{"compound": "PdSe₂", "space_group": "P2₁/c", "system": "ε_biax = -1% in the (010) plane", "method": "r2SCAN+rVV10", "average volume per atom [Å^3/atom]": 21.6, "lab value": "unstrained PdSe2 (Pbca): volume = 21.20 Å³/atom (diffraction)"}